Calculated properties

| Crystal | Symmetry | Method | Remark | Theoretical band gap [eV] | expt. |
|---|---|---|---|---|---|
| Bi2Ge2O7 | Fd-3m, #227 | hybrid DFT (HSE06) | - | 3.8 | - |
| LiAcMo6Se6S2 | P-1 | DD-RSH-CAM with spin-orbit coupling | - | 1.5 | - |
| YAl3N4 | Pmc21, #26 | hybrid DFT (HSE06) | - | 3.8 | - |
| YCrWO6 | Pna21 | hybrid DFT (HSE06) | - | 3.5 | - |
| BaAl2O4 | P6322 | hybrid DFT (HSE06) | - | 5.6 | BaAl2O4 (P63): optical gap = 6.5 eV (roughly, at 10 K, by ultraviolet excitation spectroscopy, on a powder) |
| KSr3Ir6O19 | R3, #146 | DFT (r2SCAN) | - | 0.0 | - |
| MgZn3O4 | Cm | DD-RSH-CAM with spin-orbit coupling | - | 4.7 | MgZn3O4 (alloy, P63mc): band gap = 3.83 eV (film, optical absorption) |
| ordered Cd0.2Zn0.8Te | P3m1, #156 | DD-r2SCANH with spin-orbit coupling | - | 1.9 | - |
| lanthanum disilicate | P-1, #2 | DFT (r2SCAN) | - | 5.3 | - |
| Ru4GaAl4Ge | Pmm2, #25 | DFT (r2SCAN) | - | 0.0 | - |
| Hf2GeSiO8 | C2/m | hybrid DFT (HSE06) | - | 6.7 | - |
| NaNdMnWO6 | Pc, #7 | hybrid DFT (HSE06) | 4f levels left out | 3.2 | - |
| Hf5W3O19 | P-1 | hybrid DFT (HSE06) | - | 3.6 | - |
| InSiSe3 | P-31m, #162 | hybrid DFT (HSE06) | - | 1.6 | - |
| Be3CdPo4 | I-42m, #121 | DD-RSH-CAM with spin-orbit coupling | - | 1.1 | - |
| IrSi3As3 | Cm, #8 | hybrid DFT (HSE06) | - | 1.6 | band gap = 1.2 eV (powder, diffuse reflectance) |
| SrMn15TeS15 | Cm, #8 | hybrid DFT (HSE06) | - | 2.7 | - |
| inverse spinel magnesium ferrite | Imma, #74 | hybrid DFT (HSE06) | - | 2.7 | - |
| ScZrIr2 | P4/mmm | HSEsol | - | 0.0 | - |
| GaRuO4 | P21/c, #14 | r2SCAN+rVV10 | - | 0.5 | - |
| Li7Ti16N24 | Pmmm, #47 | DFT (r2SCAN) | - | 0.0 | - |
| FeCrO(PO4) | Pnma, #62 | r2SCAN+U | - | 2.0 | - |
| InAs3O9 | Pna21, #33 | hybrid DFT (HSE06) | - | 4.7 | - |
| Pb2Al6SnSi6O24 | P-3 | DFT (r2SCAN) | - | 4.3 | - |